SrY2H8 (space group P4/mmm) was studied in PET-OMAD-S (machine-learned potential), where its volume equals 14.4 Å³/atom. Sr2Mg2BiSb (space group P4/nmm) (SL with (m, n) = (2, 2)) was studied in SOGGA, where its volume equals 29.4 Å³/atom. Within LDA, aluminum antimonide (space group P4_2/mnm) is found to have a volume of 30.4 Å³/atom. In experiments on AlSb (F-43m), the volume is 28.86 Å³/atom (diffraction). Within PBEsol, Cs3RbSn4Bi2Sb2 (space group Cm) (SL with (m, n) = (1, 1)) is found to have a volume of 40.6 Å³/atom. NiPtZn6 (space group P4/mmm) (SL with (m, n) = (1, 1)) was studied in optB88-vdW, where its volume equals 13.4 Å³/atom. Within PET-OMat-S (machine-learned potential), V4MnCrAl2 (space group Pmmm) (SL with (m, n) = (2, 2)) is found to have a volume of 13.1 Å³/atom. Ca2SiGeO6 (space group R-3m) (2 + 2 superlattice) was studied in r2SCAN, where its volume equals 9.7 Å³/atom. Within PBEsol, LiLa2AuO2TeS (space group Pm) (2 + 2 superlattice) is found to have a volume of 19.3 Å³/atom. YbPdPtPb (space group P4/mmm) (3 + 3 superlattice) was studied in r2SCAN (remark: doubtful: two programs disagree under PBEsol), where its volume equals 19.7 Å³/atom. Within r2SCAN+rVV10, Y2NiRh (space group Pmma) (1 + 1 superlattice) is found to have a volume of 21.4 Å³/atom. Within BEEF-vdW, HfZrTiN (space group Cm) (SL with (m, n) = (2, 2)) is found to have a volume of 16.5 Å³/atom. Within PBEsol, GdZn2Ge2 (space group I4/mmm) is found to have a volume of 18.3 Å³/atom. Hf2CrZn (space group P4/mmm) was studied in HSE06, where its volume equals 17.6 Å³/atom. Within r2SCAN, NaCuMnTeSe (space group P3m1) (1 + 1 superlattice) is found to have a volume of 23.1 Å³/atom. Within PBEsol, BaSrNi2Sn2 (space group Cm) (SL with (m, n) = (1, 1)) is found to have a volume of 25.0 Å³/atom. Rh4Co2Al3Pt3 (space group Cmmm) (SL with (m, n) = (1, 1)) was studied in SevenNet-l3i5 (machine-learned potential), where its volume equals 14.1 Å³/atom. Within PET-OMAD-S (machine-learned potential), BaPt2Ag2Au (space group Cccm) is found to have a volume of 20.3 Å³/atom. Within PBEsol, Ba2Cu3 (space group R-3m) is found to have a volume of 27.2 Å³/atom. Within MACE-MPA-0 (machine-learned potential), TlCuO2 (space group P6_3/mmc) is found to have a volume of 16.0 Å³/atom. Within r2SCAN, TaW2 (space group Fd-3m) is found to have a volume of 17.3 Å³/atom. Within r2SCAN, WO2 (space group Pnma) is found to have a volume of 11.9 Å³/atom. Experiment gives WO2 (P21/c) a volume of 11.09 Å³/atom (diffraction). Within r2SCAN, Al2NbVO8 (space group F-43m) (SL with (m, n) = (1, 1)) is found to have a volume of 11.6 Å³/atom. Within HSEsol, Cu3Au-type TiPt3 is found to have a volume of 14.6 Å³/atom. In experiments on it, the volume is 14.80 Å³/atom (diffraction). LiAuSe (space group Cmcm) was studied in HSE06, where its volume equals 25.1 Å³/atom.